YAg2 (I4/mmm): calculated and measured properties

Formation energy. Calculations give -0.344 eV/atom with PBE, -0.372 eV/atom with LDA, -0.4 eV/atom with B3LYP, -0.307 eV/atom with r2SCAN+D4, -0.311 eV/atom with r2SCAN0, -0.353 eV/atom with PBEsol, -0.328 eV/atom with HSE06, -0.34 eV/atom with PET-OMAD-S (machine-learned potential), -0.315 eV/atom with r2SCAN, -0.332 eV/atom with PBE0, -0.338 eV/atom with MACE-MPA-0 (a learned potential that was trained on PBE), at its own relaxed structure and not DFT's, -0.311 eV/atom with r2SCAN+rVV10, -0.308 eV/atom with revTPSS and -0.371 eV/atom with vdW-DF3-opt2. In the lab it is -79.8 kJ/mol, or -0.2757 eV/atom (formation enthalpy, high-temperature direct synthesis calorimetry).

Lattice constant c. Calculations give 9.263 Å with PBE, 9.123 Å with vdW-DF-cx, 9.114 Å with PBEsol, 9.242 Å with PBE0, 8.996 Å with LDA, 9.443 Å with vdW-DF2, 9.134 Å with HSEsol, 9.197 Å with r2SCANh, 9.264 Å with HSE06, 9.221 Å with MS2, 9.228 Å with r2SCAN, 9.378 Å with RPBE, 9.309 Å with rVV10 and 9.378 Å with BEEF-vdW. Experiment gives 9.201 Å (MoSi2 type).

Lattice constant a. Calculations give 3.72 Å with r2SCANh, 3.735 Å with HSE06, 3.682 Å with vdW-DF-cx, 3.715 Å with r2SCAN, 3.813 Å with B3LYP, 3.705 Å with optB86b-vdW, 3.682 Å with PBE+D3, 3.799 Å with RPBE, 3.736 Å with PBE0, 3.691 Å with r2SCAN+rVV10, 3.707 Å with vdW-DF3-opt2, 3.749 Å with PBE, 3.672 Å with PBEsol and 3.63 Å with LDA. In the lab it is 3.701 Å (MoSi2 type).